According to r2SCANh, BiSc7Al24N32 in Cmm2 has a calculated band gap of 1.5 eV. At the DD-r2SCANH with spin-orbit coupling level, Ag1 In1 S4 Zn2 in No. 82 shows a calculated band gap of 2.5 eV. Experimentally, Ag0.5In0.5ZnS2 (alloy) has an optical gap of 1.95 eV (solid solution of ZnS and AgInS2). At the r2SCAN level, Ba2PBr in R-3m shows a calculated band gap of 1.5 eV. According to HSE06, Ag8 B8 C31 N32 Os1 in No. 1 has a calculated band gap of 2.4 eV. At the GW (G₀W₀@r2SCAN) level, Au1 Er1 Sr1 Te3 in No. 63 (start: r²SCAN) (remark: 4f levels left out) shows a calculated band gap of 1.6 eV. According to HSE06, CaHf4N6 in Cmcm has a calculated band gap of 1.6 eV. At the HSE06 level, Y3Ga5O12 in Ia-3d shows a calculated band gap of 5.3 eV. As measured, it has a band gap of 6.6 eV (garnet, 298 K). According to HSE06, Ga2S3 in C2/c has a calculated band gap of 0.9 eV. Measurements on Ga2S3 (monoclinic, Cc) find a band gap of 3.05 eV (single crystal, 300 K, thermoreflectance). According to HSE06, gallium niobate in No. 12 has a calculated band gap of 5.1 eV. According to HSE06, DyBiSe3 in Pnma (remark: 4f levels left out) has a calculated band gap of 1.9 eV. According to r2SCAN+U, Ba4 Mo3 O10 in No. 139 has a calculated band gap of 0.8 eV. At the HSE06 level, Pb8Te in I4/mmm shows a calculated band gap of 0.0 eV.